DFT results

Q: What does r²SCAN+rVV10 give for Ti2NiPd5 (I4/mmm)?
A: The formation energy is -0.60 eV per atom.

Q: What does PET-OMAD-S (machine-learned potential) give for B19 IrW (Pmma)?
A: The volume per atom is 14.7 A^3/atom.
In experiments on it, the volume is 14.78 Å³/atom (diffraction).

Task: estimate the GGA-PBEsol result for YAgSeS (P3m1) (+1% biaxial strain in the (0001) plane, other dimensions held).
Answer: E_strained − E_unstrained 2.229 meV per atom and mean in-plane stress (negative in compression) 1.477 GPa

Q: What does PBEsol on HSE06 bands+SOC give for ScInAl2N4 (R-3m)?
A: The electron mobility (directional average, 300 K) is 219.9 cm²/(V s), the 300 K electron mobility parallel to the basal plane is 239.5 cm²/(V s), the c-axis electron mobility μn (300 K) is 180.8 cm²/(V s), the average electron mobility in the strained plane at 300 K is 239.5 cm²/(V s), the electron mobility μe normal to the strain plane at 300 K is 180.8 cm²/(V s) and the basal-plane hole mobility at 300 K is 52.53 cm²/(V s).

Q: What does BEEF-vdW give for InAu2O4 (I41/a) (on the lattice of Cu2InO4)?
A: The near-Fermi-level density of states (DOS, window half-width ≈ 0.4 eV) is 0.418 states/eV per atom.

Task: estimate the r²SCAN result for AgLa2LiO2Se2 (P-4m2) (remark: without LO-TO splitting).
Answer: highest-frequency Γ mode without LO–TO splitting 451 1/cm

Task: estimate the GGA-PBEsol result for BiRbFr2H2F4 (I4/mmm).
Answer: volume per atom 23.4 A^3/atom

Q: What does PET-OMat-S (machine-learned potential) give for GaAl6Sb3As4 (C2/m)?
A: The formation energy is -0.06 eV per atom.

Task: estimate the r²SCAN+D3(BJ) result for PtHf2S5Se (P3m1) (+2% uniaxial strain along [1-100]).
Answer: E_strained − E_unstrained 3.985 meV per atom and longitudinal stress in uniaxial tension (+) or compression (−) 2.974 GPa

Task: estimate the r²SCAN result for Mo3Nb2Hf (P4/mmm).
Answer: basal-plane resistivity due to electron-phonon scattering at 300 K 11.96 μΩ·cm, phonon resistivity ρph parallel to c at T = 300 K 18.84 μΩ·cm, electron-phonon coupling parameter 0.618 and mean free path of electrons at 300 K 5.710 nm

Task: estimate the WC result for TiZr2Sb (P4/mmm).
Answer: near-Fermi-level density of states (DOS, window half-width ≈ 0.2 eV) 1.157 states/eV per atom and average band velocity magnitude at EF 3.117 10⁵ m/s

Task: estimate the HSEsol result for PtTi3Hf2 (R-3m).
Answer: softest optical mode frequency at q = 0 (negative if unstable) 57.58 1/cm

Q: What does RS-DDH give for rubidium hydrogen sulfide (Cmcm) (+1% biaxial strain in the (001) plane)?
A: The theoretical E_gap is 5.68 eV.

Task: estimate the r²SCAN result for ordered Rb0.25K0.75BrF (Amm2).
Answer: volume per atom 24.6 A^3/atom

Q: What does DD-RSH-CAM give for K2NiF4-type barium orthostannate (-0.5% uniaxial strain along [001])?
A: The theoretical lowest direct bandgap is 5.988 eV.

Task: estimate the r²SCAN result for CoLaBN (P4/nmm).
Answer: formation energy -1.02 eV per atom

Q: What does r²SCAN+rVV10 give for Mg2Sc6O (Fm-3m)?
A: The theoretical E_gap is 0.00 eV.

Q: What does OFR2 give for TiRhAl2 (P4mm)?
A: The volume per atom is 14.6 A^3/atom.

Q: What does HSE give for Co2IrNb (P4/mmm)?
A: The C13 is 182.8 GPa, the C33 is 457.7 GPa, the C44 is 207.7 GPa, the Voigt-Reuss-Hill Poisson ratio ν_VRH is 0.245, the longitudinal sound speed in the polycrystalline material is 6.334 km s⁻¹ and the polycrystalline transverse sound velocity is 3.680 km s⁻¹.

Task: estimate the TASK result for RbAs (Cmcm).
Answer: near-Fermi-level density of states (DOS, window half-width ≈ 0.2 eV) 0.429 states/eV per atom

Task: estimate the LDA+SOC result for PtZrGe (P63mc).
Answer: near-Fermi-level density of states (DOS, window half-width ≈ 0.2 eV) 0.259 states/eV per atom

Task: estimate the HSE result for ordered PbS0.2Se0.6Te0.2 (I4mm) (-2.25% uniaxial strain along [001]).
Answer: cell length a 4.401 Å, c-axis length 30.72 Å, theoretical density 7.997 g/cm3, average distance from each atom to its closest neighbor 2.982 Å, shortest Te–neighbor distance in the first coordination shell 3.120 Å and d_max from Te to its first coordination shell 3.225 Å

Task: estimate the HSE result for ScY3Mg2 (P4/mmm) (remark: without LO-TO splitting).
Answer: highest-frequency Γ mode without LO–TO splitting 219 1/cm

Task: estimate the optB88-vdW result for CuIrZr (Cmcm) (remark: doubtful: it includes the strain energy of another functional's geometry).
Answer: formation energy -0.65 eV per atom

Task: estimate the HSE result for ZrSi2C3 (Imm2) (-1.2% biaxial strain in the (100) plane).
Answer: theoretical E_gap 1.04 eV

Task: estimate the r²SCANh result for ScSbS2 (P1).
Answer: theoretical E_gap 1.41 eV

Q: What does HISS give for FePb2 (I4/mcm)?
A: The near-Fermi-level density of states (DOS, window half-width ≈ 0.2 eV) is 0.396 states/eV per atom, the spin polarization ratio near the Fermi energy is -6.54 % and the highest spin magnetic moment among all atomic sites is 3.159 μB.

Task: estimate the r²SCAN result for AlTaSeCl4 (C2).
Answer: ⟨d⟩ from the Al site to its 10 NNs 3.424 Å

Q: What does TASK give for chalcopyrite copper indium sulfide (I-42d)?
A: The theoretical lowest direct bandgap is 0.919 eV.
As measured, it has a band gap of 1.5 eV (chalcopyrite).

Task: estimate the r²SCAN result for Ba2TaSnO6 (P4/mmm) (at 8 GPa).
Answer: near-Fermi-level density of states (DOS, window half-width ≈ 0.2 eV) 0.263 states/eV per atom

Q: What does DFT-LDA give for ordered HgSe0.5Te0.5 (I-42d)?
A: The formation energy is -0.14 eV per atom.

Q: What does r²SCAN give for CoNb3 (Fm-3m)?
A: The near-Fermi-level density of states (DOS, window half-width ≈ 0.2 eV) is 0.757 states/eV per atom and the average band velocity magnitude at EF is 3.037 10⁵ m/s.